Simulation summary

| Formula | Space group | Case | Method | Remark | Result | observed |
|---|---|---|---|---|---|---|
| BN | F-43m | (110) surface, 5.1 Å film | DFT (PBEsol) | - | conduction band minimum below the vacuum level 4.03 eV | BN (cubic, F-43m): electron affinity -0.3 eV |
| ScAlO3 | R3c | - | rigid-ion Morse (force field) | - | atomic volume 10.0 Å³ per atom | ScAlO3 (Pnma): volume 9.30 Å³/atom (283 K, diffraction) |
| Hf5ZrN6 | C2/m | - | DFT (PBEsol) | doubtful: it includes the strain energy of another functional's geometry | heat of formation -2.16 eV per atom | - |
| Ba4ScSbTa2O12 | P4/mmm | - | MACE-MPA-0 (machine-learned potential) | - | elastic stiffness constant C44 61.24 GPa; highest zone-center phonon frequency of the computed cell 718.1 1/cm | - |
| CeAl3 | - | (111) film, about 10 Å thick, with La for the outermost Ce | DFT (PBEsol) | - | DOS within ~0.2 eV of E_F 0.984 states/eV per atom | - |
| Li5Zn | P-62m | - | WC | - | DOS within ~0.4 eV of E_F 0.409 states/eV per atom | - |
| GeSi2N4 | Fd-3m | - | SCAN | - | atomic volume 8.7 Å³ per atom | - |
| rock-salt aluminium nitride | - | (001) face, 10.1 Å thick film | PBE0@PBE | - | conduction band minimum below the vacuum level 0.86 eV | AlN (P63mc): electron affinity 1.9 eV |
| WMoS2Se2 | P-6m2 | P substituting for S, 1 in 8 | PBE+D3(BJ) | - | unit-cell parameter a 3.223 Å; cell length c 12.25 Å; average distance from the dopant site to its 3 nearest neighbors 2.430 Å; relative variation of the volume per atom -0.898 % | - |
| NaMo3Se3 | P63/m | (0001) surface, 4.5 Å film | vdW-DF-cx | doubtful: it includes the strain energy of another functional's geometry | surface energy per unit area 1.21 J m⁻² | - |
| ordered Sb2Se1.5Te1.5 | - | Cl_Te (site 3 of 3) in a sheet, 1/6 substitution | TPSS | - | theoretical largest energy gap near the Fermi level 0.253 eV; theoretical electronic gap between occupied and empty levels 0.000 eV | - |
| α-quartz SiO2 | P3221 | (0001) surface, 5.5 Å film | DFT-LDA | - | ionization potential 8.26 eV | SiO2 (amorphous): ionisation energy 9.4 eV |
| HfSnS2Se2 | Pm | La substituting for Hf, 1 in 4 | PET-OMAD-S+D3(BJ) (machine-learned potential) | - | substitution energy 0.42 eV | - |
| SnSSe | P3m1 | Sb substituting for S (site 2 of 3), 1 in 12 | PBE+D3(BJ) | doubtful: the moment doesn't fit the electron count, so bands are partly filled on this k-mesh | net spin magnetization integrated over the cell 0.695 μ_B; maximum spin magnetic moment on a single atom 0.085 μ_B | - |
| ZrN | P63/mmc | - | DFT (PBE) | - | DOS within ~0.4 eV of E_F 0.371 states/eV per atom | - |
| CoCuAl | F-43m | Mn_Cu, 1/8 substitution | DFT (PBEsol) | - | unit-cell parameter a 5.463 Å; average distance from the dopant site to its 8 nearest neighbors 2.331 Å; relative variation of the volume per atom 0.223 % | - |
| GaInS3 | R-3 | - | PET-MAD-S 1.6 (machine-learned potential) | - | heat of formation -0.70 eV per atom | - |
| Cd3AlGaSnO8 | Cm | - | MACE-MPA-0 (machine-learned potential) | - | bulk modulus K 135 GPa | - |
| K3SO2 | P3 | - | DFT (PBE) | - | effective mass of electrons 0.68 m₀ | - |
| LiBeIrCu | F-43m | (110) face, 9.8 Å thick film | DFT (PBEsol) | - | mean distance to the closest neighbouring atom 2.334 Å; distance between the top and bottom atomic planes of the slab 9.702 Å; shortest interatomic contact 2.257 Å | - |
| ordered Hf0.5Ti0.5SSe | - | 2D sheet, biaxial strain ε_∥ = -1.6% | revTPSS | - | theoretical electronic gap between occupied and empty levels 0.000 eV | - |
| Fe5Co2PtNi2 | P4mm | - | DFT (PBEsol) | - | heat of formation -0.02 eV per atom | - |
| CoCuAl2 | P4/mmm | neutral Cu_Co, 32-atom cell, chemical potentials of the pure elements | r2SCAN meta-GGA | doubtful: it includes the strain energy of another functional's geometry | formation energy 1.32 eV | - |
| thorium orthogermanate (ThGeO4) | I4_1/amd | - | PBE0 | - | theoretical largest energy gap near the Fermi level 6.568 eV; theoretical electronic gap between occupied and empty levels 6.568 eV | - |
| MgNi2O3 | P-3m1 | - | DFT (PBEsol) | - | unit-cell parameter a 2.958 Å; cell length c 7.002 Å; theoretical density 5.935 g/cm^3; mean distance to the closest neighbouring atom 2.065 Å; shortest interatomic contact 2.055 Å | - |
| ordered Hf0.5Ti0.5N | P-3m1 | (10-10) face, 5.3 Å thick film | DFT (PBEsol) | - | mean distance to the closest neighbouring atom 2.078 Å; distance between the top and bottom atomic planes of the slab 3.814 Å; shortest interatomic contact 2.039 Å | - |
| K2AgBi | Cmcm | neutral Ag_Bi, 32-atom cell, chemical potentials of the pure elements | PBE+D3(BJ) | doubtful: it includes the strain energy of another functional's geometry | formation energy 2.15 eV | - |
| MoSSe | P6_3mc | - | PBE+D3(BJ) | - | atomic volume 18.4 Å³ per atom | - |
| ordered Si0.625Ge0.375 | P-43m | In_Si (next to 4 Si), 20% In doping | PW91 | doubtful | net spin magnetization integrated over the cell 0.001 μ_B; maximum spin magnetic moment on a single atom 0.000 μ_B | - |
| SnPt2S6 | C2/m | - | rev-vdW-DF2 | - | atomic volume 20.8 Å³ per atom | - |
| tungsten mononitride (WN) | P6_3/mmc | neutral Vac_W (site 2 of 2), in the tungsten-rich limit, using a cell of 32 atoms | DFT (PBEsol) | - | formation energy -1.19 eV | - |
| HfPdSi | - | (001) film, about 11 Å thick | HSE06 hybrid DFT | - | theoretical band gap 0.00 eV | - |